{"formula": "beta-tin Ge", "xc": "PET-OMat-S (machine-learned potential)", "V/N [A^3/atom]": 19.3, "experiment": "Ge (Fd-3m): volume = 22.63 Å³/atom (298 K, diffraction)"}
{"formula": "IrIn6Si2O8", "sg": "Fm-3m", "xc": "DFT (PBE)", "V/N [A^3/atom]": 15.4}